DFT results

Task: estimate the OFR2 result for monoclinic ZnAs<sub>2</sub>.
Answer: volume per atom 22.8 Å³/atom
In the lab, ZnAs2 (P21/c) shows a volume of 23.29 Å³/atom (diffraction).

Q: What does HISS give for Ba2ZnWO6 (space group Fm-3m) (on the r2SCAN structure)?
A: The computed direct band gap is 5.26 eV.

Task: estimate the revPBE result for BaSi<sub>2</sub>O<sub>5</sub> (space group #62).
Answer: enthalpy of formation -2.78 eV atom⁻¹
Experiment gives it a formation enthalpy of -2553.1 kJ/mol (298 K).

Task: estimate the r2SCAN0 result for SnGaKSe<sub>4</sub> (space group #23).
Answer: a-axis lattice constant 6.436 Å, b-axis lattice constant 8.310 Å and c-axis lattice parameter 8.295 Å

Q: What does HSEsol give for monoclinic double perovskite NbYSr<sub>2</sub>O<sub>6</sub>?
A: The a-axis lattice constant is 5.744 Å, the b-axis lattice constant is 5.831 Å, the c-axis lattice parameter is 9.961 Å and the angle between the a and c axes is 125.00 °.

Task: estimate the PBE+U result for Ni<sub>3</sub>S<sub>4</sub> (space group #227).
Answer: Ni spin magnetic moment m<sub>s</sub> 1.18 Bohr magnetons

Q: What does BLYP give for spinel Ti<sub>2</sub>LiO<sub>4</sub> (space group #227) (remark: the same as without the splitting, since it is a metal in BLYP)?
A: The maximum phonon frequency at Γ with the non-analytical term correction is 608 cm⁻¹.

Q: What does PBE0 give for A15 Cr<sub>3</sub>Si (remark: in the listed cell's axes, as a mean over any domains of the calculated R-3c structure)?
A: The elastic tensor component C<sub>11</sub> is 179 GPa, the elastic tensor component C<sub>12</sub> is 57.8 GPa, the elastic tensor component C<sub>13</sub> is 57.8 GPa, the elastic tensor component C<sub>33</sub> is 179 GPa, the elastic tensor component C<sub>44</sub> is 85.0 GPa and the elastic tensor component C<sub>66</sub> is 85.0 GPa.
Measurements on it find a C11 of 416 GPa, a C12 of 98.7 GPa and a C44 of 129 GPa.

Q: What does HSE give for Al<sub>2</sub>MnO<sub>4</sub> spinel (space group #227)?
A: The volume per atom is 9.8 Å³/atom.

Q: What does r2SCAN+rVV10 give for Na2Ti6O13 (space group C2/m)?
A: The a-axis lattice constant is 15.027 Å, the b-axis lattice constant is 3.721 Å, the c-axis lattice parameter is 9.184 Å and the angle between the a and c axes is 98.82 °.

Q: What does B3LYP give for cubic double perovskite WMgBa<sub>2</sub>O<sub>6</sub>?
A: The optical permittivity ε<sub>opt</sub> is 3.99.

Task: estimate the r2SCANh result for InP.
Answer: Γ-point TO mode frequency 300 cm⁻¹
In the lab, it shows a zone-centre TO phonon of 304 cm⁻¹ (300 K, Raman).

Q: What does r2SCAN+rVV10 give for CdI2-type TiCl<sub>2</sub> (space group #164)?
A: The E<sub>coh</sub> is 4.38 eV atom⁻¹.

Task: estimate the rVV10 result for Th<sub>3</sub>N<sub>4</sub> (space group #166).
Answer: computed direct band gap 1.93 eV

Q: What does MS2 give for LaOs4Sb12 (space group Im-3)?
A: The a-axis lattice constant is 9.320 Å.
As measured, it has a = 9.309 Å (filled skutterudite, powder X-ray diffraction).

Q: What does revPBE give for FeCaSi<sub>2</sub>O<sub>6</sub> (space group #15)?
A: The enthalpy of formation is -2.35 eV atom⁻¹.
In the lab, it shows a formation enthalpy of -2838.8 kJ/mol, or -2.9422 eV/atom (hedenbergite, 298 K).

Q: What does HSEsol give for YCu (space group Pm-3m)?
A: The volume per atom is 20.5 Å³/atom.

Q: What does revPBE give for NaCl-type NdN?
A: The enthalpy of formation is -1.19 eV atom⁻¹.
Experiment gives it a formation enthalpy of -327 kJ/mol (rock salt).

Q: What does PBEsol, Reuss's bound at 300 K, on the crystal relaxed again in that give for Nb<sub>2</sub>CAs MAX phase?
A: The bulk elastic modulus is 215 GPa.
Experimentally, it has a bulk modulus of 224 GPa (MAX phase).

Q: What does r²SCAN give for ferberite (WFeO<sub>4</sub>) (space group #13)?
A: The computed direct band gap is 0.35 eV.

Task: estimate the HSE result for Ta<sub>2</sub>NiBa<sub>3</sub>O<sub>9</sub> (space group #164) (geometry from r2SCAN with Grimme's D3 correction) (remark: on the structure from r²SCAN+D3).
Answer: optical permittivity ε<sub>opt</sub> 4.36

Q: What does LAK give for L21 SnTiRu<sub>2</sub>?
A: The volume per atom is 15.9 Å³/atom.

Q: What does PBE+D3 give for palmierite-type Sr<sub>3</sub>P<sub>2</sub>O<sub>8</sub>?
A: The G<sub>iso</sub> is 45.6 GPa, the tensile modulus (isotropic) is 117 GPa, the polycrystalline Poisson's ratio ν is 0.285, the elastic tensor component C<sub>11</sub> is 149 GPa, the elastic tensor component C<sub>12</sub> is 62.2 GPa and the elastic tensor component C<sub>13</sub> is 51.9 GPa.

Q: What does r2SCAN0 give for RbPb2Cl5 (space group P21/c) (on the r2SCAN+rVV10 structure)?
A: The computed direct band gap is 5.72 eV.
Measurements on it find a band gap of 4.83 eV (monoclinic).